DFT results

- cubic Y3GaP4 (#221): LDA calculated E_gap 0.00 eV
- AuSbV2O7 (C2), +3% biaxial strain in the (001) plane: PBEsol first-shell Au bond distance (max.) 2.014 Å, out-of-plane strain normal to (001) -1.504 %
- L12 Pd3Fe (#221), -1.2% biaxial strain in the (001) plane: PBE electronic density of states near the Fermi level (within about 0.2 eV) 0.853 states/eV per atom, average vF 3.104 10⁵ m/s, spin polarisation near the Fermi level -47.13 %, maximum site-projected spin moment 3.293 μB; vs lab value: unstrained Pd3Fe (Cu3Au type, Pm-3m): ordered moment = 2.86 μB (for Fe)
- orthorhombic RbAuSe (#63): WC (remark: doubtful: it relaxed to a cell whose proportions differ from the given one's by over 8%) mean atomic volume 30.9 Å³/atom; vs lab value: volume = 31.76 Å³/atom (diffraction)